{"compound": "monoclinic Ta5Zr3C8", "space_group": "#12", "system": "neutral missing Zr atom (v_Zr) (site 2 of 2), supercell size: 48 atoms", "method": "DFT-r2SCAN", "average displacement of first-nearest-neighbor atoms away from the defect site [Å]": 0.070, "maximum displacement of a host atom from its unrelaxed position [Å]": 0.077}
{"compound": "triclinic ordered InP0.25As0.5Sb0.25", "space_group": "#1", "method": "DFT-r2SCAN", "cell length a [Å]": 4.358, "cell parameter along the b axis [Å]": 7.557, "lattice parameter c [Å]": 7.568}
{"compound": "rhombohedral Zn5Mg2S6Se", "space_group": "#160", "system": "In on the Zn site (In_Zn) (site 5 of 5), substitution level 1/15", "method": "MACE-MPA-0 (machine-learned potential)", "substitution energy [eV]": 0.71}
{"compound": "cubic RuTa3", "space_group": "#223", "system": "Fe on the Ru site (Fe_Ru), substitution level 1/8", "method": "DFT-HSE06", "DOS near EF (about ±0.4 eV) [states/eV per atom]": 0.477}
{"compound": "rutile (titanium(IV) oxide)", "method": "LDA+U", "cell volume per atom [Å³ per atom]": 10.4, "experiment": "volume = 10.38 Å³/atom (diffraction)"}
{"compound": "Mg2Zn3S4Se", "space_group": "Cm", "system": "(010) surface, 3.9 Å film", "method": "HISS+SOC", "calculated Eg^dir [eV]": 4.552}
{"compound": "orthorhombic ordered Cd0.5Zn0.5O", "space_group": "#33", "system": "(010) face, t_film = 13.7 Å", "method": "r2SCAN+D3(BJ)-ATM", "surface energy σ [J/m2]": 1.16}
{"compound": "Li2TeI6", "system": "two-dimensional crystal", "method": "DFT-r2SCAN", "E_vac − E_CBM [eV]": 4.22}
{"compound": "orthorhombic Pt2Pd6Rh", "space_group": "#71", "method": "DFT-HSE06", "calculated bandgap energy [eV]": 0.00}
{"compound": "cubic ordered Mg2Si0.25Sn0.75", "space_group": "#221", "system": "(111) face, t_film = 11.5 Å", "method": "WC", "E_vac − E_CBM [eV]": 3.26}
{"compound": "Sc3Hf4Zr4", "space_group": "Immm", "system": "(001) surface, 17.4 Å film", "method": "r2SCAN+SOC", "remark": "doubtful: it includes the strain energy of another functional's geometry", "surface energy σ [J/m2]": 2.03}
{"compound": "tetragonal ordered In0.5Ga0.5P", "space_group": "#115", "system": "Si on the P site (Si_P) (next to 4 In), substitution level 1/12", "method": "DFT-r2SCAN", "cell length a [Å]": 3.979, "lattice parameter c [Å]": 17.43, "⟨dNN⟩ (dopant site, 4-fold coordination) [Å]": 2.557}
{"compound": "orthorhombic Ni7Co2Fe3", "space_group": "#38", "system": "neutral missing Co atom (v_Co), 24-atom host supercell, chemical potentials taken from the elemental phases", "method": "DFT-HSE06", "remark": "doubtful: it includes the strain energy of another functional's geometry", "ΔEf [eV]": 1.76}
{"compound": "orthorhombic W4V8Zr4CN7", "space_group": "#42", "method": "DFT-PBEsol", "formation enthalpy [eV per atom]": -0.80}
{"compound": "Mo10B4AsP", "space_group": "I422", "method": "DFT-HSE06", "cell volume per atom [Å³ per atom]": 12.4}
{"compound": "orthorhombic IrPrGe", "space_group": "#62", "system": "(010) face, t_film = 4.4 Å", "method": "GAM", "electron work function [eV]": 3.19}
{"compound": "monoclinic Sn4AgAu", "space_group": "#12", "method": "r2SCAN+rVV10", "DOS near EF (about ±0.4 eV) [states/eV per atom]": 0.404}
{"compound": "YMn2B2", "space_group": "I4/mmm", "system": "C substituting for B, 1 in 10", "method": "PBEsol+DMFT", "largest long-lived d-shell local moment in the paramagnetic state [Bohr magnetons]": 1.102, "max. instantaneous d moment [Bohr magnetons]": 2.207}
{"compound": "PtTeCl2", "system": "neutral missing Te atom (v_Te) in a sheet, supercell size: 32 atoms", "method": "DFT-r2SCAN", "remark": "doubtful", "IP [eV]": 6.96}
{"compound": "orthorhombic Zr7Sc", "space_group": "#71", "system": "neutral O interstitial (O_i), 24-atom supercell, Zr-rich conditions", "method": "SevenNet-0 (machine-learned potential)", "ΔEf [eV]": -4.36}
{"compound": "tetragonal Al4GaRhSc", "space_group": "#123", "system": "neutral missing Rh atom (v_Rh), supercell size: 28 atoms", "method": "DFT-HSE06", "DOS near EF (about ±0.4 eV) [states/eV per atom]": 0.273}
{"compound": "hexagonal ZnCdMgSe3", "space_group": "#186", "method": "DFT-HSE06", "formation enthalpy [eV per atom]": -1.00}
{"compound": "KCuSe", "space_group": "P63/mmc", "system": "(11-20) surface, 4.1 Å film", "method": "DFT-r2SCAN", "IP [eV]": 3.69}
{"compound": "Mg9Si5", "space_group": "P63/m", "system": "Li substituting for Si (site 2 of 3), 1 in 10", "method": "DFT-r2SCAN", "DOS near EF (about ±0.4 eV) [states/eV per atom]": 0.207}
{"compound": "IrV2C", "system": "(11-20) thin film, ~7 Å thick, indexed on the ordered crystal's axes, outermost Ir replaced by Ru", "method": "vdW-DF3-opt2", "DOS near EF (about ±0.2 eV) [states/eV per atom]": 0.864}
{"compound": "TiCrC", "space_group": "R3m", "system": "(11-20) surface, 7.4 Å film", "method": "DFT (LDA)", "DOS near EF (about ±0.2 eV) [states/eV per atom]": 0.796}
{"compound": "H3OBr", "space_group": "R3m", "method": "CAM-B3LYP", "calculated widest band gap in the vicinity of the Fermi level [eV]": 8.468, "calculated gap between the highest occupied and lowest unoccupied levels [eV]": 8.468}
{"compound": "tetragonal Zn4Ag3PdSr2", "space_group": "#115", "method": "r2SCAN+SOC", "formation enthalpy [eV per atom]": -0.29}
{"compound": "cubic GaCoMn2", "space_group": "#216", "system": "As on the Ga site (As_Ga), substitution level 1/8", "method": "DFT-PBEsol", "remark": "doubtful", "DOS near EF (about ±0.4 eV) [states/eV per atom]": 0.609, "spin polarisation near the Fermi level [%]": 49.66, "net spin magnetic moment per cell [Bohr magnetons]": 18.04, "maximum spin magnetic moment on a single atom [Bohr magnetons]": 2.606}
{"compound": "trigonal Zn4Pd2Pt3", "space_group": "#164", "method": "BLYP", "remark": "doubtful: it includes the strain energy of another functional's geometry", "formation enthalpy [eV per atom]": -0.45}
{"compound": "Sr2TaN3", "space_group": "C2/c", "system": "Se substituting for N (site 1 of 4), 1 in 12", "method": "DFT (LDA)", "calculated widest band gap in the vicinity of the Fermi level [eV]": 1.786, "calculated gap between the highest occupied and lowest unoccupied levels [eV]": 0.000}
{"compound": "Ba2Ag4Bi3Sb", "space_group": "P-4m2", "system": "neutral Ag vacancy (site 3 of 3), 30-atom cell", "method": "DFT-PBEsol", "DOS near EF (about ±0.4 eV) [states/eV per atom]": 0.396}